LiO2Cl [Cmcm] was studied in HSE06+D3, where its volume equals 14 Å³/atom. In the lab, LiO2Cl (P42/ncm) shows a volume of 14.35 Å³/atom (293 K, diffraction).